MAX-phase CGaV₂, +3% biaxial strain in the (0001) plane, other dimensions held by MS-PBEl -> electronic density of states near the Fermi level (within about 0.2 eV) 0.604 states/eV per atom, energy relative to the unstrained structure 25.59 meV/atom, average in-plane normal stress (+ tensile, − compressive) 9.575 GPa
Nb5Ni (Cmmm), at 15 GPa by vdW-DF3-opt1 -> electronic density of states near the Fermi level (within about 0.2 eV) 0.920 states/eV per atom
Mo₄Nb₂TaTi (R-3m), on the lattice of TiTaW2Mo4 by MS-PBEl -> electronic density of states near the Fermi level (within about 0.2 eV) 0.867 states/eV per atom
Al₃PdZr₂ (R-3m) by hybrid DFT (HSE06) -> electronic density of states near the Fermi level (within about 0.2 eV) 0.591 states/eV per atom, polycrystalline shear modulus in the Voigt-Reuss-Hill approximation 84.32 GPa, aggregate Young's modulus Y (VRH) 209.2 GPa, elastic tensor component C11 247.9 GPa, elastic tensor component C12 60.55 GPa, elastic tensor component C13 82.98 GPa
Cd₄GaLa₂SnZn₂ (C222) by DFT (r2SCAN) -> electronic density of states near the Fermi level (within about 0.2 eV) 0.347 states/eV per atom
MoNiRu (P-6m2) by hybrid DFT (HSE06) -> electronic density of states near the Fermi level (within about 0.2 eV) 0.966 states/eV per atom, average electron speed at the Fermi level 3.904 10⁵ m/s, polycrystalline shear modulus in the Voigt-Reuss-Hill approximation 48.65 GPa, aggregate Young's modulus Y (VRH) 138.1 GPa, elastic tensor component C11 409.4 GPa, elastic tensor component C12 268.9 GPa
AlNb (P2₁3), on the lattice of NbSn by HISS -> electronic density of states near the Fermi level (within about 0.2 eV) 0.708 states/eV per atom
Ge₂VW₃ (P4/mmm) by r2SCAN+SOC -> electronic density of states near the Fermi level (within about 0.2 eV) 0.582 states/eV per atom
ordered CdSe₀.₅Te₀.₅ (R-3m) by DFT-LDA -> electronic density of states near the Fermi level (within about 0.2 eV) 0.351 states/eV per atom, average electron speed at the Fermi level 5.078 10⁵ m/s
MnGaSi (I4/mmm), +2% biaxial strain in the (001) plane, other dimensions held by SG4 -> electronic density of states near the Fermi level (within about 0.2 eV) 0.655 states/eV per atom, energy relative to the unstrained structure 11.14 meV/atom, average in-plane normal stress (+ tensile, − compressive) 6.703 GPa
ordered Ti₀.₅Zr₀.₅SnBi (P4mm) by LDA (VWN) -> electronic density of states near the Fermi level (within about 0.2 eV) 0.541 states/eV per atom
CuSi₃Sr (I4mm) by OFR2 -> electronic density of states near the Fermi level (within about 0.2 eV) 0.194 states/eV per atom
Ca4La2AlInO2 (I4/mmm) by vdW-DF-C09 -> electronic density of states near the Fermi level (within about 0.2 eV) 0.265 states/eV per atom
AgAlZr (P-6m2) by DFT (PBEsol) -> electronic density of states near the Fermi level (within about 0.2 eV) 0.711 states/eV per atom, average electron speed at the Fermi level 3.527 10⁵ m/s, polycrystalline shear modulus in the Voigt-Reuss-Hill approximation 61.10 GPa, aggregate Young's modulus Y (VRH) 156.4 GPa, elastic tensor component C11 219.1 GPa, elastic tensor component C12 79.42 GPa
Mo₂Ta₃ (R-3m) by hybrid DFT (HSE06) -> electronic density of states near the Fermi level (within about 0.2 eV) 0.549 states/eV per atom, polycrystalline shear modulus in the Voigt-Reuss-Hill approximation 85.76 GPa, aggregate Young's modulus Y (VRH) 229.5 GPa, elastic tensor component C11 330.1 GPa, elastic tensor component C12 190.4 GPa, elastic tensor component C13 192.7 GPa
CaCo₂SbSi (I4mm), -1.2% biaxial strain in the (001) plane by optB88-vdW -> electronic density of states near the Fermi level (within about 0.2 eV) 0.558 states/eV per atom
AgAuCuZn (Pmmm) by hybrid DFT (HSE06) -> electronic density of states near the Fermi level (within about 0.2 eV) 0.258 states/eV per atom, average electron speed at the Fermi level 11.03 10⁵ m/s
Ni2Al (Cmc21), at 2.5 GPa by optB86b-vdW -> electronic density of states near the Fermi level (within about 0.2 eV) 0.732 states/eV per atom
CoGeNiZn (I-4m2) by DFT-LDA -> electronic density of states near the Fermi level (within about 0.2 eV) 0.598 states/eV per atom, average electron speed at the Fermi level 4.070 10⁵ m/s
Y2B (R-3m) by SOGGA -> electronic density of states near the Fermi level (within about 0.2 eV) 1.634 states/eV per atom, average electron speed at the Fermi level 1.942 10⁵ m/s
Al₂BaMg₆ (P4/mmm) by vdW-DF-cx -> electronic density of states near the Fermi level (within about 0.2 eV) 0.423 states/eV per atom
CoNiP (P4/nmm) by hybrid DFT (HSE06) -> electronic density of states near the Fermi level (within about 0.2 eV) 0.175 states/eV per atom, polycrystalline shear modulus in the Voigt-Reuss-Hill approximation 88.98 GPa, aggregate Young's modulus Y (VRH) 235.6 GPa, elastic tensor component C11 333.6 GPa, elastic tensor component C12 153.8 GPa, elastic tensor component C13 147.3 GPa
Sc2NiZn (P4/mmm) by DFT-LDA -> electronic density of states near the Fermi level (within about 0.2 eV) 0.661 states/eV per atom
GaSe₂Sm (Pm) by DFT (PBEsol) -> electronic density of states near the Fermi level (within about 0.2 eV) 2.200 states/eV per atom, average electron speed at the Fermi level 0.738 10⁵ m/s, spin polarisation in the vicinity of the Fermi level 86.37 %, largest single-site spin moment (m_max) 5.430 μB
AlNi₃ (I4/mmm) by HISS (remark: doubtful: it relaxed to a cell whose proportions differ from the given one's by over 8%) -> electronic density of states near the Fermi level (within about 0.2 eV) 0.368 states/eV per atom, average electron speed at the Fermi level 5.609 10⁵ m/s
Y3Zr (Pmm2) by hybrid DFT (HSE06) -> electronic density of states near the Fermi level (within about 0.2 eV) 1.293 states/eV per atom, average electron speed at the Fermi level 2.819 10⁵ m/s
PS₄Sc₄ (I4/m) by hybrid DFT (HSE06) -> electronic density of states near the Fermi level (within about 0.2 eV) 0.232 states/eV per atom
Pt (Fm-3m) by SCAN+rVV10 -> electronic density of states near the Fermi level (within about 0.2 eV) 1.616 states/eV per atom, average electron speed at the Fermi level 4.713 10⁵ m/s, isotropically averaged Drude plasma energy 9.342 eV, bulk resistivity × MFP, directional mean 3.447 10⁻¹⁶ Ω m²; vs expt.: plasma energy 5.15 eV (Drude fit by eye to infrared optical constants)
N₂NbTi (Pmma) by hybrid DFT (HSE06) -> electronic density of states near the Fermi level (within about 0.2 eV) 0.342 states/eV per atom
In3NAs2 (P3m1) by mBEEF -> electronic density of states near the Fermi level (within about 0.2 eV) 0.101 states/eV per atom
CHf₃Sn (Pm-3m) by hybrid DFT (HSE06) -> electronic density of states near the Fermi level (within about 0.2 eV) 0.660 states/eV per atom
CoPtGe2Si2 (R-3m) by DFT (r2SCAN) -> electronic density of states near the Fermi level (within about 0.2 eV) 0.215 states/eV per atom, isotropically averaged Drude plasma energy 4.758 eV, bare in-plane plasma frequency ω_p,ab 5.047 eV, unscreened plasma frequency along c 4.118 eV, bulk resistivity × MFP, directional mean 17.48 10⁻¹⁶ Ω m², basal-plane ρλ 15.68 10⁻¹⁶ Ω m²